Simulation summary

SnPt2U2 [#136], no spin by r2SCAN => volume 20.7 Å^3/atom
CaIr2B2 [I4/mmm] by PBE => volume 15.1 Å^3/atom [measured: CaIr2B2 (Fddd): volume 14.59 Å³/atom (diffraction)]
MoMg3Li5O8F [#1] by r2SCAN => volume 8.9 Å^3/atom
SnNiNa [#129] by r2SCAN => volume 22.0 Å^3/atom
NbCdCsS4 [#82] by r2SCAN => volume 31.8 Å^3/atom
Li4VO4F [I-4] by r2SCAN => volume 10.4 Å^3/atom
Cu3KO2 [#160] by r2SCAN => volume 22.4 Å^3/atom
MnTi2O4 [I41/a] by r2SCAN+U+rVV10 => volume 11.5 Å^3/atom
Pb2Pt [#58] by r2SCAN => volume 26.4 Å^3/atom
GaCsGeTe4 [#5] by r2SCAN+rVV10 => volume 38.2 Å^3/atom
YPtSn [P4/nmm] by r2SCAN => volume 22.6 Å^3/atom
LiMnSi2O6 [Cmce] by r2SCAN+U => volume 11.0 Å^3/atom